| crystal | space group | experiment | theory | result |
|---|---|---|---|---|
| chalcopyrite AgGaS2 | I-42d | - | r2SCAN, without spin-orbit coupling, averaged at 300 K, over all directions | mean hole effective mass mh* 1.01 m_e |
| LaZnGe2 | P21/m, No. 11 | - | r²SCAN | average volume per atom 21.6 A^3/atom |
| CrTiTe4 (100) surface | C2/m, No. 12 | - | r²SCAN | work function φ 5.42 eV |
| Ni2BiS | P4/nmm, No. 129 | - | r²SCAN | average volume per atom 17.2 A^3/atom |
| Ca2ZrTiSi2O10 | P-1 | - | r²SCAN | magnetic moment per atom 0.00 Bohr magnetons per atom |
| MoFeSi | Pnma, No. 62 | - | r2SCAN, from the Fermi surface | average plasma frequency 2.02 eV |
| B3 MgTe | - | - | r²SCAN | mean sound velocity (Debye average) 2.13 km s⁻¹; max. P-wave velocity VP over all directions 4.11 km s⁻¹; minimum sound velocity over all directions 1.48 km s⁻¹; polycrystalline specific acoustic impedance ρv_L 14.4 MRayl; minimum lattice thermal conductivity at 300 K (Cahill model) 0.39 W/m·K |
| HfNiBi | F-43m, No. 216 | - | r²SCAN | width of the hyperbolic energy window 0.00 eV; CIE 1976 a,b chroma 6; CIE 1976 lightness (L*) 71.1; a* (CIE 1976 L*a*b*) -4; yellowness (b*) -5; lowest principal plasma energy 4.41 eV |
| I-Cu2WS4 (001) surface | I-42m, No. 121 | - | r2SCAN+D4 | γ_surf 0.15 J/m² |
| LiCu2Si | Fm-3m, No. 225 | - | r²SCAN | ρ(300 K) for 8 nm × 8 nm wire (r2SCAN, SOC-corrected where applicable) 16.0 uOhm cm; τ_Drude (300 K, r2SCAN, SOC-corrected where applicable) 15.1 fs; phonon-limited electrical resistivity at 77 K from the Ziman formula 0.76 uOhm cm; unscreened free-carrier plasma energy (r2SCAN meta-GGA, any SOC correction included) 7.76 eV; r2SCAN phonon-limited temperature coefficient of resistivity α at 300 K with any correction for spin-orbit coupling 0.381 % per K; ratio of worst-direction to best-direction resistivity in r2SCAN, after any SOC correction 1.00 |
| wurtzite MgS | P63mc | MgS (Fm-3m): bulk modulus = 78.9 GPa (powder, high-pressure equation of state) | r2SCAN+rVV10 | compression modulus 61 GPa |
| Ca6YMn(BO3)6 | P-1 | - | r2SCAN+U | thermal-conductivity-weighted median phonon mean free path Λ50 at 300 K (Boltzmann transport, r2SCAN with Hubbard U) 2.0 nm; four-phonon scattering fraction for heat-carrying modes at 300 K from the Boltzmann transport equation with r2SCAN+U 25.2 % |